Calculated properties

At the r2SCAN meta-GGA level, D022 NbPd₃ (space group I4/mmm) ([001], [110] shear strain component = +2.4%) shows a D(E) averaged from about 0.2 eV below to about 0.2 eV above E_F of 0.451 states/eV per atom, a mean Fermi speed of 4.763 10⁵ m/s, an E_strain of 3.102 meV per atom and a τ_shear of 2.716 GPa.

Measurements on CsAu (Pm-3m) find a density of 7.065 g/cm³ (CsCl type) and a = 4.258 Å (single crystal, single-crystal structure refinement). At the GGA-PBEsol level, CsAu (space group Pm-3m) shows a theoretical density of 7.664 g/cc, an average nearest-neighbor distance of 3.594 Å, a unit-cell parameter a of 4.150 Å and an average distance from the Au site to its 8 nearest neighbors of 3.594 Å.

At the GGA-PBEsol level, tetragonal CdSe₂Zn (space group P4̄m2) (-1% [001] uniaxial strain) shows a polycrystalline shear modulus in the Voigt-Reuss-Hill approximation of 20.54 GPa, an E_VRH of 55.19 GPa, a C11 of 91.35 GPa, a C12 of 33.42 GPa and a C13 of 51.06 GPa.

At the GGA-PBE level, YGa2 (space group P6/mmm) (+3.6% biaxial strain in the (0001) plane) shows a D(E) averaged from about 0.2 eV below to about 0.2 eV above E_F of 0.439 states/eV per atom and a mean Fermi speed of 6.321 10⁵ m/s.